Calculated properties

## In (space group Im-3m)
DFT (r2SCAN) results
density of states within about 0.2 eV of the Fermi level: 0.451 states/eV per atom
mean Fermi velocity: 15.58 10⁵ m/s

## chalcopyrite magnesium silicon nitride(110) (space group I-42d, No. 122), 8.2 Å slab
DFT (r2SCAN) results
ionization energy: 5.5 eV

## Ga3InO6 (space group Cm, No. 8), neutral oxygen-site vacancy (site 6 of 6), 30-atom supercell, elemental reference states
MS2 results
remark: doubtful: it includes the strain energy of another functional's geometry
formation energy: 4.6 eV

## WVTiN3(010) (space group Amm2, No. 38), 7.1 Å slab
DFT-PBE results
surface energy: 2.8 J/m2

## HgCd2SeTe2(11-20) (space group P3m1, No. 156), 9.0 Å slab
DFT (LDA) results
remark: doubtful: it includes the strain energy of another functional's geometry
surface energy: 0.3 J/m2

## orthorhombic zinc silicon nitride(010) (space group Pna21, No. 33), 15.6 Å slab
HSE06@PBE results
theoretical band gap: 4.1 eV

## B2AsSb (space group R3m, No. 160), neutral arsenic-site vacancy, 28 atoms per supercell
PBE0 results
remark: doubtful
theoretical widest gap near the Fermi level: 0.548 eV

## AlPO4 (space group P21), (001) surface, 13.5 Å film
vdW-DF-cx results
ionization energy: 7.9 eV

## sulvanite-type copper tantalum sulfide, antimony dopant on a sulfur site, 1 out of 16
SCAN results
remark: doubtful: the moment doesn't fit the electron count, so bands are partly filled on this k-mesh
net spin moment of the cell: 0.550 μB
largest spin moment on one atom: 0.065 μB

## rutile VO2 (space group P42/mnm), (100) surface, 6.9 Å film
DFT-PBEsol results
remark: doubtful
work function: 5.7 eV
experimental value: VO2 (P21/c): work function = 4.81 eV

## Sb2SSeTe (space group R3m, No. 160), neutral selenium-on-sulfur antisite defect, 35-atom supercell, elemental reference states
DFT (LDA) results
formation energy: 0.2 eV

## HfSSe, neutral selenium-site vacancy in a sheet, 36 atoms per supercell
hybrid DFT (HSE06) results
remark: doubtful: the step to a band edge, which was taken from another method's bands, may not hold here
electron affinity: 4.7 eV

## α-silver aluminate(11-20), 5.8 Å slab
DFT-PBEsol results
theoretical band gap: 1.5 eV
experimental value: bulk AgAlO2 (R-3m): optical gap = 3.6 eV (powder, diffuse reflectance)

## HfZr2AlC4 (space group Pmmm)
LAK results
remark: doubtful: it includes the strain energy of another functional's geometry
formation energy: -0.5 eV/atom

## GaAlN2(11-20) (space group P3m1, No. 156), 6.3 Å slab
DFT-PBEsol results
ionization energy: 5.9 eV

## Ti3HfC2N2 (space group Pmm2, No. 25), neutral hafnium-site vacancy, 32 atoms per supercell
DFT-PBEsol results
density of states within about 0.4 eV of the Fermi level: 0.218 states/eV per atom

## Re3As2S3 (space group P-62m, No. 189), neutral arsenic-on-rhenium antisite defect, 24-atom supercell, elemental reference states
DFT-PBE results
remark: doubtful: it includes the strain energy of another functional's geometry
formation energy: 0.4 eV

## Ti2SiGe(010) (space group Cmmm, No. 65), 8.6 Å slab
vdW-DF-C09 results
work function: 3.5 eV

## WSiC2 (space group R3m), (11-20) surface, 9.3 Å film
DFT-PBE results
density of states within about 0.2 eV of the Fermi level: 0.401 states/eV per atom

## rock salt calcium selenide(110), 10.4 Å slab
DFT (LDA) results
ionization energy: 4.3 eV

## tungsten diarsenide (space group C2/m, No. 12), neutral arsenic-site vacancy (6-fold site), supercell size: 36 atoms, chemical potential limit: As-rich
AM05 results
remark: doubtful: it includes the strain energy of another functional's geometry
formation energy: 1.8 eV

## Co4Fe3 (space group I4mm, No. 107)
EAM (force field) results
bulk modulus: 189 GPa

## Al2SbAs (space group P-4m2, No. 115)
PET-MAD-S 1.6 (machine-learned potential) results
volume: 26 Å³/atom

## In2SeS (space group R3m), sheet, 2 layers
PBE+D3(BJ) results
theoretical smallest direct gap: 1.244 eV

## InAlO3 (space group R3c, No. 161)
MACE-MPA-0 (machine-learned potential) results
formation energy: -2.4 eV/atom

## HfCaSi2(010) (space group Amm2, No. 38), 10.0 Å slab
rVV10 results
density of states at the Fermi level: 0.570 states/eV per atom

## HfSnSe4 (space group Imma)
DFT-PBE results
density of states within about 0.4 eV of the Fermi level: 0.255 states/eV per atom

## Fe2SeTe(11-20) (space group P-6m2, No. 187), 8.0 Å slab
WC results
work function: 5.0 eV

## TlScS2(11-20) (space group P63/mmc, No. 194), 3.8 Å slab
DFT (r2SCAN) results
ionization energy: 6.1 eV

## hcp Hf (space group P63/mmc), (10-10) surface, 13.7 Å film
DFT-PBE results
work function: 4.0 eV
experimental value: Hf (P63/mmc): work function = 3.9 eV (commercially pure, 0.2-3% Zr)

## LuScNi2Sb2 (space group R3m)
DFT-PBEsol results
theoretical band gap: 0.2 eV

## Co3NiSi8 (space group P-1), As substituting for Si (next to 2 Co and 2 Ni), 1 in 24
DFT (r2SCAN) results
density of states within about 0.4 eV of the Fermi level: 0.227 states/eV per atom